DFT results

* 1T-TaS2, nanosheet, thickness of 2 layers: LDA work function 5.21 eV; vs experimental value: TaS2 (P-3m1): work function 5.2 eV
* TiAl2 (001) surface [Cmcm, no. 63], 5.6 Å thick film: GGA-PBE work function 4.14 eV
* W3GeSi5 [Fmm2], (100) surface, 9.1 Å film: GGA-PBE work function 4.40 eV
* GeCr2SiSe6, point defect Ge_Cr^{0} in a sheet, 30-atom simulation cell: GGA-PBE work function 4.97 eV
* TaNbRu2 (100) surface [P2/m, no. 10], 4.5 Å thick film: r²SCAN work function 4.53 eV
* TaSnSe4 [P2/m, no. 10], nanosheet, layer number N = 1: LDA work function 5.63 eV
* GeSi3C3Sn (11-20) surface [P3m1, no. 156], 5.1 Å thick film: PBEsol+D3 work function 4.74 eV
* L12 Pd3Fe (111) surface [Pm-3m, no. 221], 6.6 Å thick film: GGA-PBEsol work function 5.16 eV